First-principles data

According to BLYP, alpha-BeH2 has a unit-cell edge length a of 4.389 Å, a lattice parameter b of 9.311 Å and a length of lattice vector c of 7.760 Å. In experiments on it, a = 4.16, b = 9.082, c = 7.707 Å (diffraction, on the paper's own axes).
At the HSE06+D3 level, zircon-type LuPO4 in I41/amd shows a unit-cell edge length a of 6.768 Å and a length of lattice vector c of 5.931 Å. In the lab, it shows a = 6.792, c = 5.954 Å (diffraction).
At the rev-vdW-DF2 level, orthorhombic Ba2YCu4O8 in No. 65 shows an elastic modulus C33 of 186 GPa, an elastic modulus C44 of 15.5 GPa and an elastic modulus C66 of 54.3 GPa.
At the r²SCAN, at 300 K with vibrations level, C14 TiCr2 shows an atomic volume of 13 A^3/atom. As measured, it has a volume of 14.05 Å³/atom (diffraction).
At the DFT (PBE) level, cubic GdB6 in No. 221 shows a formation energy of -0.5 eV atom⁻¹.
At the SCAN level, tetragonal TlSe shows a calculated VBM–CBM gap of 0.3 eV. As measured, it has a band gap of 0.75 eV (tetragonal).
At the optB88-vdW level, orthorhombic BeSiN2 in Pna21 shows a formation energy of -1.4 eV atom⁻¹.
At the DFT (r2SCAN) level, B2 ScRh in Pm-3m shows a formation energy of -1.1 eV atom⁻¹. As measured, it has a formation enthalpy of -189 kJ/mol.
At the PBE+D3 level, cubic LaRu4P12 in No. 204 shows an atomic volume of 15 A^3/atom.
At the HISS level, defect chalcopyrite ZnGa2S4 (r²SCAN-relaxed geometry) shows a calculated VBM–CBM gap of 4.1 eV.
At the PBE+D3 level, CrBr3 in R-3 (remark: D3 may have made this false) shows a formation energy of -0.8 eV atom⁻¹. Experimentally, it has a formation enthalpy of -432.6 kJ/mol (298.15 K).
At the PBE+D3 level, tetragonal HfAu in No. 129 shows an atomic volume of 19 A^3/atom.